Calculated properties

At the vdW-DF3-opt2 level, 1T-VSe2 (remark: without LO-TO splitting) shows a top zone-centre optical mode of 339 cm^-1. At the r²SCAN level, orthorhombic LiGaSe2 (lithium gallium selenide) (space group Pna21) shows a volume of 23.4 A^3/atom. Experiment gives it a volume of 22.98 Å³/atom (diffraction). According to MS2, cubic N2 O6 Sr1 (space group Pa-3) has a bulk modulus B_0 of 35 GPa. When N2 O6 Sr1 (Pa-3) is measured, the bulk modulus is 33.7 GPa (at 293 K). At the r²SCAN level, Re2C (space group P63/mmc) shows a stiffness matrix element C33 of 995 GPa, a stiffness matrix element C44 of 266 GPa and a stiffness matrix element C66 of 267 GPa. According to r2SCAN+D4, CuSe3Br (space group Pmna) has a volume of 25.3 A^3/atom. As measured, it has a volume of 24.80 Å³/atom (diffraction). At the PBE+D3 level, CdI2-type VCl2 (space group P-3m1) shows an a of 3.460 angstrom and a unit-cell parameter c of 5.864 angstrom. In experiments on it, a = 3.601, c = 5.835 Å (CdI2 type). According to B3LYP, sulvanite Cu3NbSe4 has a volume of 25.3 A^3/atom. At the PBE0 level, zabuyelite (Li2CO3) shows an enthalpy of formation of -1.98 eV per atom. In experiments on it, the formation enthalpy is -1215.9 kJ/mol, or -2.1003 eV/atom (298 K). At the HSE06 with spin-orbit coupling level, zinc-blende CuCl (space group F-43m) (on the r2SCAN structure) shows a theoretical smallest direct band-gap energy E_g,dir of 2.35 eV. In experiments on it, the band gap is 3.4 eV (direct). At the revTPSS level, ZnWO4 (space group P2/c) shows a longitudinal sound velocity of 5.40 km s⁻¹, a transverse elastic wave velocity of 2.65 km s⁻¹ and a Debye temp. of 394 K. At the HSEsol level, 312 MAX phase Ti3GeC2 (remark: the same as without the splitting, since it is a metal in HSEsol) shows a highest Γ-point phonon frequency including LO-TO splitting of 713 cm^-1. According to MS2, wolframite-type MgWO4 (space group P2/c) has a theoretical smallest direct band-gap energy E_g,dir of 3.69 eV. In experiments on it, the band gap is 4.06 eV (wolframite, direct, optical absorption). At the HSE level, tetragonal Zr-Ga compound Zr2Ga (space group I4/mcm) shows an a of 6.711 angstrom and a unit-cell parameter c of 5.425 angstrom. Experimentally, Zr2Ga (I4/mcm) has a = 6.712, c = 5.443 Å (CuAl2 type). According to BLYP, CaTaO2N (space group Pmc21) has a theoretical bandgap of 1.92 eV. Measurements on CaTaO2N (orthorhombic perovskite, Pnma) find a band gap of 2.4 eV (powder, diffuse reflectance). According to LDA, monoclinic AlCl3 (aluminum chloride) (space group C2/m) has a volume of 21.0 A^3/atom. Experimentally, it has a volume of 22.09 Å³/atom (diffraction). According to SCAN, monoclinic ZrO2 (space group P21/c) has an isotropic shear modulus of 92.7 GPa, an E_iso of 239 GPa, a ν_iso of 0.288, a stiffness matrix element C11 of 337 GPa, a stiffness matrix element C12 of 166 GPa and a stiffness matrix element C13 of 97.9 GPa. When it is measured, the shear modulus is 97 GPa (monoclinic, polycrystal, extrapolated to zero porosity), the Young's modulus is 250 GPa (monoclinic) and the Poisson's ratio is 0.3 (monoclinic, ceramic).